Task: estimate the HSE result for LaO6PbSb (P312) (-1% biaxial strain in the (11-20) plane).
Answer: calculated minimum vertical band gap 3.828 eV

As measured, MgO (Fm-3m) has a band gap of 7.8 eV.
Q: What does HSE give for MgO (I4/m)?
A: The calculated minimum vertical band gap is 5.035 eV.